| crystal | symmetry | system | functional | remark | result | measured |
|---|---|---|---|---|---|---|
| Bi2KCs5 | P-6m2 | - | LDA | - | calculated gap between filled and empty levels 0.000 eV | - |
| Al2Ga3PAs4 | P1 | neutral Al_As (site 4 of 4), periodic cell with 30 atoms | HSE06 | doubtful | net spin moment of the cell 0.250 μB; largest spin moment on one atom 0.032 μB | - |
| Co7Rh3 | Amm2 | - | PBEsol | - | energy of formation 0.1 eV per atom | - |
| Al3Ga5P8 | Cm | Ge_P (site 4 of 8), site fraction 1/16 | HSE06 | - | calculated gap between filled and empty levels 0.000 eV | - |
| Al5Ag6 | Cm | - | HSE12s | - | density of states within about 0.4 eV of the Fermi level 0.275 states/eV per atom | - |
| In4NP3 | Pmm2 | neutral P_N, supercell size: 32 atoms, reference: pure elements | r2SCAN+SOC | - | defect formation energy -1.1 eV | - |
| PtHf3S8 | - | ultrathin sheet | HSE06 | - | lattice constant a 3.621 Å; lattice constant b 12.25 Å; height between the outermost atoms 3.002 Å | - |
| Sn12Ge29As | Cm | - | PBEsol | - | density of states within about 0.4 eV of the Fermi level 0.142 states/eV per atom | - |
| rhombohedral BiAlO3 | R3c | - | r2SCAN | - | mean electron mass 0.40 electron masses | - |
| Zn2Mg2BaGe2 | R-3m | (11-20) slab, 6.7-Å-thick slab | vdW-DF-cx | doubtful: it includes the strain energy of another functional's geometry | surface energy 0.8 J/m² | - |
| Mg4Ca14SN11 | P1 | - | MS1 | - | largest spin moment on one atom 0.051 μB | - |
| Ge4SSe3 | P21/m | - | HSE06 | - | calculated widest gap near the Fermi level 1.430 eV; calculated gap between filled and empty levels 1.430 eV | GeS0.25Se0.75 (alloy, Pnma): band gap = 1.27 eV (nanostructure, diffuse reflectance) |
| Sc2AsTe | R-3m | Cl_Te, site fraction 1/7 | HSE06 | doubtful: it includes the strain energy of another functional's geometry | substitution energy 0.2 eV | - |
| Ga6Al2P5Sb3 | R3m | neutral Ga-on-Al antisite (site 2 of 2), 48-atom cell, from the pure elements | HSE06 | doubtful: it includes the strain energy of another functional's geometry | defect formation energy 0.1 eV | - |
| Al7Ag | Fm-3m | Cd_Ag, site fraction 1/4 | PET-OMat-S (machine-learned potential) | - | substitution energy 0.6 eV | - |
| L11 CuPt | - | Li_Pt, site fraction 1/16 | MACE-MPA-0 (machine-learned potential) | - | substitution energy -0.3 eV | - |